First-principles data

According to HSE06, LiSr3SbO6 [R-3c] has a computed band gap of 5.06 eV.

At the PBEsol level, the (11-20) surface of ilmenite-type MgGeO3 [R-3] (9.9 Å film) shows a computed band gap of 2.61 eV. Measurements on bulk MgGeO3 (Pbca) find an optical gap of 5.68 eV (polycrystal, 295 K, diffuse reflectance).

According to PBEsol, P_C in trigonal Si3C [P3m1] (doped with 11.1% phosphorus) has a density of states within about 0.4 eV of the Fermi level of 0.208 states/eV per atom.

According to PBE, the (11-20) facet of trigonal indium gallium antimonide InGaSb2 [P3m1] (slab thickness = 6.8 Å) has an electron affinity of 4.32 eV.

According to WC, SnGeSi2O8 [Immm] (remark: doubtful: it includes the strain energy of another functional's geometry) has a formation energy of -2.14 eV per atom.

According to PBEsol, the (11-20) facet of trigonal lithium tin nitride Li2SnN2 [P-3m1] (slab thickness = 9.8 Å) has a mean distance to the nearest neighbour of 2.057 Å, a distance between the film's outermost nuclei of 8.511 Å and a shortest distance between two atoms of 1.979 Å.

According to HSE06@PBE, the (11-20) facet of trigonal cadmium mercury sulfide CdHgS2 [P3m1] (slab thickness = 6.3 Å) has an ionization potential of 6.60 eV.

At the PBEsol level, the (001) facet of monoclinic barium nickel arsenide BaNi2As2 [C2/m] (slab thickness = 3.9 Å) shows a density of states within about 0.2 eV of the Fermi level of 0.477 states/eV per atom.